compound & space group & system & measured & theory & remark & result \\
\hline
natrite (sodium carbonate) & - & +3% equibiaxial strain in (001) & - & r2SCAN & - & strain energy 7.576 meV/atom; mean in-plane stress (negative in compression) 3.460 GPa \\
1T-tin diselenide & P$\bar{3}$m1, No. 164 & uniaxial strain ε = -1.5% along [1$\bar{1}$00] & - & PET-OMat-S+D3(BJ) (machine-learned potential) & without LO-TO splitting & top zone-centre optical mode 249 cm^-1 \\
CaCr$_4$S$_8$ & R$\bar{3}$m, No. 166 & alternating spin-up and spin-down (10$\bar{1}$0) planes & - & PBE & - & total magnetic moment per atom 0.0 μB per atom \\
Sn2CSi & P3m1 & at 4.5 GPa & - & MACE-MPA-0 (machine-learned potential) & - & atomic volume 21 Å3/atom \\
LaMnGe$_2$O$_7$ & Cmme, No. 67 & - & - & PBE+U & - & largest local magnetic moment (spin contribution) 3.860 Bohr magnetons \\
RbCuTe & P4/nmm, No. 129 & -0.5% equibiaxial strain in (001) & - & PBE & without LO-TO splitting & top zone-centre optical mode 117 cm^-1 \\
LaB$_{12}$Pb & P4/mmm, No. 123 & +2% equibiaxial strain in (001) & - & PBEsol & - & atomic volume 11 Å3/atom \\
Sc4InN5 & Immm & - & - & PBE & - & effective mass of electrons 0.31 m₀ \\
wurtzite AlP & P63mc & - & - & r2SCAN & without LO-TO splitting & top zone-centre optical mode 438 cm^-1 \\
beta-quartz silica & - & +1.5% equibiaxial strain in (10$\bar{1}$0) & SiO2 (amorphous): electron mass 0.5 m_e (film, tunnelling effective mass, thermally grown thin oxide, Fowler-Nordheim tunnelling) & SCAN & - & effective mass of electrons 0.52 m₀ \\
manganese selenide & P6$_3$/mmc, No. 194 & uniaxial strain ε = +0.5% along [0001] & - & PET-OMat-S (machine-learned potential) & - & lowest zone-center optical phonon frequency (negative if imaginary) 126.2 cm^-1 \\
TaMoSe$_3$S & P3m1, No. 156 & - & - & optB86b-vdW & - & calculated E$_{gap}$ 0.0 eV \\
Nb3Mo3Al2 & Pmm2 & +1.6% uniaxial strain along [100] & - & revPBE & - & electronic density of states near the Fermi level (within about 0.2 eV) 0.946 states/eV per atom \\
BaPbTi$_2$O$_6$ & I4mm, No. 107 & - & - & GLLB-SC & doubtful & effective mass of electrons 0.90 m₀ \\
Heusler MnNi$_2$Si & - & - & - & r2SCAN & - & bulk modulus K 195 GPa \\
AlBN2 & P-6m2 & - & - & LDA & doubtful: it relaxed to a cell whose proportions differ from the given one's by over 8% & ΔH$_f$ -0.9 eV atom⁻¹ \\
Hg2STe & R3m & +0.75% uniaxial strain along [11-20] & - & TPSS & - & electronic density of states near the Fermi level (within about 0.2 eV) 0.056 states/eV per atom \\
SbGaSe$_2$Te & R3m, No. 160 & - & - & LDA & doubtful: it includes the strain energy of another functional's geometry & ΔH$_f$ -0.2 eV atom⁻¹ \\
ferroelectric orthorhombic hafnium oxide & - & - & HfO2 (monoclinic, P21/c): formation enthalpy -1144.7 kJ/mol (298 K) & PBEsol & - & ΔH$_f$ -3.5 eV atom⁻¹ \\
rock-salt ytterbium monosulfide & Fm$\bar{3}$m, No. 225 & - & a = 5.696 Å (cubic) & PBE & doubtful & lattice parameter along the a axis 5.651 Å; average distance from each atom to its closest neighbor 2.826 Å \\
GePbCSn & P3m1 & - & - & PET-OMat-S (machine-learned potential) & - & lowest zone-center optical phonon frequency (negative if imaginary) 36.59 cm^-1 \\
ZnWO3 & R-3c & +1.5% uniaxial strain along [11-20] & - & PBE & - & electronic density of states near the Fermi level (within about 0.2 eV) 0.406 states/eV per atom \\
rutile GeO2 & P42/mnm & - & volume 9.20 Å³/atom (diffraction) & PBEsol & - & atomic volume 9 Å3/atom \\
SnSiO$_4$ & P2$_1$, No. 4 & - & - & PBEsol & - & m$_h$* (harmonic average over directions) 4.610 m₀ \\
NaCd$_4$P$_3$ & R$\bar{3}$m, No. 166 & - & - & PBEsol & - & lowest zone-center optical phonon frequency (negative if imaginary) 40.82 cm^-1 \\
TaWN$_2$ & P3m1, No. 156 & +4.5% equibiaxial strain in (0001) & - & LDA & - & electronic density of states near the Fermi level (within about 0.2 eV) 0.606 states/eV per atom; mean Fermi velocity ⟨v$_F$⟩ 3.399 10⁵ m/s \\
Fe3Pt2Pd3 & P-4m2 & - & - & EAM (force field) & - & elastic stiffness c44 91.64 GPa \\
iron(II) sulfide & P6$_3$/mmc, No. 194 & - & FeS (phase not stated): formation enthalpy -95.1 kJ/mol (298 K) & SevenNet-l3i5 (machine-learned potential) & doubtful: it includes the strain energy of another functional's geometry & ΔH$_f$ -0.3 eV atom⁻¹ \\
Cs$_2$LiGaI$_6$ & P4/mmm, No. 123 & - & - & PBE+D3(BJ) & doubtful: it includes the strain energy of another functional's geometry & ΔH$_f$ -1.3 eV atom⁻¹ \\
TiAl$_3$N$_4$ & P$\bar{4}$3m, No. 215 & - & - & rVV10 & - & atomic volume 11 Å3/atom \\
Ge$_2$Sn$_3$SiN$_8$ & Pm, No. 6 & +1.5% equibiaxial strain in (100) & - & PBE & doubtful & m$_h$* (harmonic average over directions) 2.265 m₀ \\
Cd$_5$Hg$_3$S$_4$Se$_4$ & R3m, No. 160 & - & - & r2SCAN & - & calculated E$_g$ (direct) 0.155 eV \\